First-principles data

Br2 Cd4 N1 Sb1 [I-4m2, #119] by PET-OMAD-S (machine-learned potential) -> average volume per atom 23.2 Å³/atom
α-calcium, -1% [001] uniaxial strain by MEAM (force field) -> average volume per atom 43.4 Å³/atom; vs experiment: unstrained Ca (Fm-3m): volume = 43.34 Å³/atom (diffraction)
indium sulfide [Cc, #9] by r2SCAN -> average volume per atom 26.4 Å³/atom; vs experiment: In2S3 (R-3c): volume = 21.83 Å³/atom (diffraction)
Al1 Ga2 In2 P5 [R3m, #160], under 0.5 GPa pressure by SCAN -> average volume per atom 22.2 Å³/atom
Cl6 Cu1 K2 Pb1 [Fm-3m, #225], under 0.5 GPa pressure by PBEsol -> average volume per atom 26.4 Å³/atom
L1₁-ordered PtCu, -1% [0001] uniaxial strain by LDA -> average volume per atom 13.0 Å³/atom
Cu1 In2 O6 Sn1 [P-6m2, #187], (0001) plane strained biaxially by -0.5% by r2SCAN -> average volume per atom 12.5 Å³/atom
CoNi2Si6 [P-3m1], -1.5% biaxial strain in the (0001) plane by GFN1-xTB (tight binding) -> average volume per atom 14.2 Å³/atom